First-principles data

With PBE+D3(BJ), we obtain for PbSi₃C₄ (Amm2, orthorhombic) (Imm2 configuration) (remark: doubtful: it includes the strain energy of another functional's geometry) a formation energy of 0.35 eV per atom.
Calculations on Na₃ClI₂ (P3̄m1, trigonal) with DFT (LDA) yield a mean electron effective mass of 0.31 electron masses.
Calculations on a 2D slab of BiScSTe₂ (+3% in-plane biaxial strain) with DFT-PBEsol (remark: doubtful) yield an ionization potential of 6.05 eV.
Calculations on ordered Sc₀.₅In₀.₅N (Pmm2, orthorhombic) (ε_biax = +1.5% in the (001) plane, all other strains zero) with DFT-PBEsol yield a calculated band gap of 1.29 eV.
With DFT-PBEsol, we obtain for ordered GaAs₀.₅Sb₀.₅ (P4̄m2, tetragonal) a density of states within about 0.2 eV of the Fermi level of 0.401 states/eV per atom.
With MACE-MPA-0 (machine-learned potential), we obtain for K₂TaSbO₆ (Fm3̄m, cubic) a shear modulus (Hill average) of 111.0 GPa, a Young's modulus (Hill average) of 267.5 GPa, an elastic constant C11 of 328.8 GPa, an elastic constant C12 of 62.55 GPa, an elastic constant C44 of 98.23 GPa and a Poisson's ratio (Hill average) of 0.205.
As measured, BaSnO3 (Pm-3m) has a volume of 13.87 Å³/atom (diffraction). Calculations on BaSnO₃ (barium tin oxide) (P6₃/mmc, hexagonal) with PET-OMat-S (machine-learned potential) yield a volume of 17.1 Å³ per atom.
With DFT-r2SCAN, we obtain for a 2D slab of SnSe₂ (tin(IV) selenide) a calculated smallest direct gap of 1.455 eV.
Calculations on GaInAsSb (R3m) with DFT-PBEsol yield a formation energy of -0.17 eV per atom.
Calculations on ordered InP₀.₄As₀.₆ (Imm2, orthorhombic) with GFN1-xTB (tight binding) (remark: without LO-TO splitting) yield a highest zone-center phonon frequency of 341 cm⁻¹.
In the lab, ZrO2 (Pca21) shows a volume of 11.28 Å³/atom (diffraction). Calculations on ZrO2 (Pca21) with SevenNet-0 (machine-learned potential) yield a volume of 11.8 Å³ per atom.
Calculations on In₂GaYN₄ (Pm, monoclinic) (-2% axial strain in the [001] direction) with DFT-r2SCAN yield a lattice constant a of 5.569 Å, a lattice constant b of 3.542 Å, a lattice constant c of 6.074 Å, a density of 6.158 g/cm³, a mean distance to the nearest neighbour of 2.068 Å and a shortest distance from In to its first shell of neighbours of 2.151 Å.